When H3 Na1 O2 (Pbca, no. 61) is calculated with r2SCAN-L, the calculated largest energy gap near the Fermi level is 4.505 eV and the calculated HOMO-LUMO gap is 4.505 eV. We ran HSE06 on Al1 Ga2 N3 (Pm, no. 6) and found that its calculated largest energy gap near the Fermi level is 3.699 eV and its calculated HOMO-LUMO gap is 3.699 eV. In the lab, Al1 Ga2 N3 (alloy, P63mc) shows a band gap of 4.09 eV (film, photoluminescence peak). We ran r2SCAN+D4 on a Br-for-Te substitution in Cd1 S2 Te1 Zn2 (Imm2, no. 44) (1 in 5) (remark: doubtful: a missing or small moment may come from starting with too little spin, or none) and found that its calculated largest energy gap near the Fermi level is 1.037 eV and its calculated HOMO-LUMO gap is 0.000 eV. We ran PBE0 on Nb substituting for V (4-fold site) in Sc2VO5 (I-4) (1 in 5) (remark: doubtful) and found that its calculated largest energy gap near the Fermi level is 1.933 eV. When a neutral Zn vacancy (next to 4 Se) in ordered ZnSe$_{0.75}$Te$_{0.25}$ (Amm2, no. 38) (32-atom cell) is calculated with LDA, the calculated largest energy gap near the Fermi level is 1.000 eV and the calculated HOMO-LUMO gap is 0.000 eV. When a Lu-for-Sr substitution in Al1 Nb1 O6 Sr2 (Fm-3m, no. 225) (1 in 8) is calculated with HSE06, the calculated largest energy gap near the Fermi level is 4.301 eV, the calculated HOMO-LUMO gap is 0.000 eV and the largest local spin magnetic moment μ$_{spin}$ is 0.266 μ_B. When a Ti-for-Bi substitution in Bi2 O6 Sr1 (P-31m, no. 162) (1 in 6) is calculated with r²SCAN, the calculated largest energy gap near the Fermi level is 1.639 eV and the calculated HOMO-LUMO gap is 0.000 eV. In experiments on undoped Bi2 O6 Sr1 (P-31m), the optical gap is 2.0 eV (diffuse reflectance). We ran HISS on a Zn-for-Ga substitution (next to 1 In, 1 S and 2 Se) in a sheet of ordered In$_{0.75}$Ga$_{0.25}$Se$_{0.75}$S$_{0.25}$ (1 in 4) and found that its calculated largest energy gap near the Fermi level is 1.190 eV, its calculated HOMO-LUMO gap is 1.073 eV, its net magnetic moment of the simulation cell (spin only) is 1 μ_B and its largest local spin magnetic moment μ$_{spin}$ is 0.158 μ_B. We ran HSE06 on S substituting for O in Fr2VOF5 (I4mm) (1 in 4) and found that its calculated largest energy gap near the Fermi level is 3.048 eV and its calculated HOMO-LUMO gap is 3.048 eV. When a Bi-for-Se substitution in F1 Se1 Y1 (P6$_3$/mmc, no. 194) (1 in 18) is calculated with DD-r2SCANH (remark: doubtful), the calculated largest energy gap near the Fermi level is 1.120 eV and the calculated HOMO-LUMO gap is 1.120 eV. We ran RS-DDH on a S-for-O substitution (next to 1 Si) in sillimanite (Al$_2$SiO$_5$) (1 in 20) and found that its calculated largest energy gap near the Fermi level is 7.498 eV and its calculated HOMO-LUMO gap is 7.498 eV. Experimentally, undoped Al2SiO5 (Pnma) has a band gap of 9.1 eV (single crystal, XPS valence edge plus core-level electron energy loss onset). When a Ge-for-Ga substitution in Ga1 In1 S3 (P6$_1$, no. 169) (1 in 6) is calculated with SCAN+rVV10, the calculated largest energy gap near the Fermi level is 1.877 eV and the calculated HOMO-LUMO gap is 0.000 eV. Experiment gives undoped Ga1 In1 S3 (P61) a band gap of 2.73 eV (imaging spectroscopic ellipsometry). When ordered Ge$_{0.5}$Si$_{0.5}$O$_2$ (I-4, no. 82) is calculated with GW (G₀W₀@r2SCAN), the calculated largest energy gap near the Fermi level is 8.194 eV and the calculated HOMO-LUMO gap is 8.194 eV. When H1 O1 S1 Y1 (P2$_1$/m, no. 11) is calculated with r²SCAN, the calculated largest energy gap near the Fermi level is 3.043 eV and the calculated HOMO-LUMO gap is 3.043 eV. We ran r2SCAN0 on a neutral O vacancy (site 8 of 12) in O12 V5 (P1, no. 1) (34-atom cell) and found that its calculated largest energy gap near the Fermi level is 3.284 eV, its calculated HOMO-LUMO gap is 3.284 eV, its net magnetic moment of the simulation cell (spin only) is 4 μ_B and its largest local spin magnetic moment μ$_{spin}$ is 0.821 μ_B. When Al1 In5 N1 P5 (P1, no. 1) is calculated with HSE06, the calculated largest energy gap near the Fermi level is 0.215 eV and the calculated HOMO-LUMO gap is 0.215 eV.